Benchmark for C3H4N4Na2O7 (C2/c)

Volume: calculated: r2SCAN+rVV10 10.23 Å³/atom | expt.: 10.78 Å³/atom (296 K, diffraction)